Computed values

Calculations on a neutral N self-interstitial in tungsten vanadium nitride WV₆N₇ (space group R3̄) (28-atom cell) with DFT-PBEsol yield a DOS near E_F (about ±0.4 eV) of 0.515 states/eV per atom.
With DFT-PBE, we obtain for the copper aluminum indium oxide Cu₃AlIn₂O₆ (space group C2/m) (remark: doubtful: it includes the strain energy of another functional's geometry) a mixing enthalpy with respect to R3̄m CuInO₂ and R3̄m CuAlO₂ of 30.16 meV per atom.
With DFT (LDA), we obtain for the yttrium copper germanide YCu₂Ge₂ (space group I4/mmm) (remark: doubtful: it includes the strain energy of another functional's geometry) an E_f of -0.57 eV/atom.
Calculations on Te₅Se (space group P1) with DFT-PBEsol yield a Se–neighbour distance averaged over the 2 closest atoms of 2.710 Å.
With DFT-PBEsol, we obtain for the neutral La vacancy (site 2 of 2) in La₃Al₁₁ intermetallic (space group C2/m) (28-atom cell, La-rich) an energy of formation of 3.45 eV.
With DFT (LDA), we obtain for WZ InP (101̄0) (10.7 Å film) an E_vac − E_CBM of 4.29 eV. Experiment gives InP (zincblende, F-43m) an electron affinity of 4.38 eV.
With DFT (LDA), we obtain for the titanium tin sulfide TiSn₂S₆ (space group C2/m) a minimum optical phonon frequency ω_min at the Γ point (imaginary modes negative) of -107.6 cm⁻¹.
With DFT-PBE, we obtain for InGa₂SbAs₂ (112̄0) (space group P3m1) (4.3 Å film) a theoretical energy band gap of 1.31 eV.
With DFT-PBE, we obtain for the neutral N vacancy (next to 3 Hf and 3 Zr) in ordered Hf₀.₆Zr₀.₄N (space group C2/m) (30-atom cell) a mean outward NN displacement Δr around the defect of 0.043 Å and a maximum displacement of a host atom from its unrelaxed position of 0.054 Å.
Calculations on the (112̄0) face of titanium chromium carbide TiCrC₂ (space group R3̄m) (5.9 Å film) with DFT-PBE (remark: doubtful) yield an electron work function of 4.08 eV.
With DFT-PBE, we obtain for ordered In₀.₅Al₀.₅Sb (112̄0) (space group P3m1) (9.1 Å film) an E_vac − E_CBM of 3.85 eV.
Calculations on NbTiAl10 (space group P312) with DFT-PBEsol yield a DOS near E_F (about ±0.4 eV) of 0.611 states/eV per atom.
Calculations on the (112̄0) face of MnCo intermetallic (space group P6̄m2) (3.7 Å film) with WC (remark: doubtful) yield a DOS near E_F (about ±0.2 eV) of 2.314 states/eV per atom.
With PBE+D3(BJ), we obtain for Sb4Se5S (space group Pmn21) a cell volume per atom of 26.0 Å³/atom.
Calculations on the gallium aluminum oxide GaAlO₃ (space group R32) with SevenNet-l3i5+D3(BJ) (machine-learned potential) yield an incompressibility of 221 GPa.
Calculations on the (010) face of copper zinc sulfide CuZnS₂ (space group Pmc2₁) (6.5 Å film) with MACE-MPA-0 (machine-learned potential) yield a surface energy per unit area of 0.37 J m-2.
Calculations on the (010) surface of diaspore (HAlO2) (space group Pnma) (4.3 Å film) with DFT-PBEsol yield a theoretical energy band gap of 3.86 eV.
With MACE-MPA-0+D3(BJ) (machine-learned potential), we obtain for ordered Bi₂S₁.₅Te₁.₅ (space group C2/m) a cell volume per atom of 31.0 Å³/atom.
Calculations on substitutional Sn on the In site (site 1 of 2) in scandium indium nitride Sc₄In₃N₇ (space group C2/m) (1 in 6) with r2SCAN+D3(BJ)-ATM yield a ΔE_sub of 1.11 eV.
Calculations on the (010) face of hafnium tantalum niobium carbide HfTaNbC₃ (space group Imm2) (9.0 Å film) with DFT-r2SCAN yield a surface energy per unit area of 1.61 J m-2.
Calculations on an atomically thin sheet of WSSe (space group P3̄m1) (4 layers) with DFT-r2SCAN yield an IP of 4.67 eV.
With r2SCAN+D3(BJ), we obtain for substitutional Se on the As site in strontium copper arsenide SrCu₄As₂ (space group R3̄m) (1 in 8) a ΔE_sub of -0.07 eV.
With DFT-PBE, we obtain for the (100) face of zinc tin oxide ZnSnO₃ (space group C2/m) (6.3 Å film) an E_vac − E_CBM of 5.57 eV.
With DFT-PBEsol, we obtain for an atomically thin sheet of ZrV₂O₆H₂ (space group P3̄m1) (1 layer) (remark: doubtful: it includes the strain energy of another functional's geometry) an E_f of -2.06 eV/atom.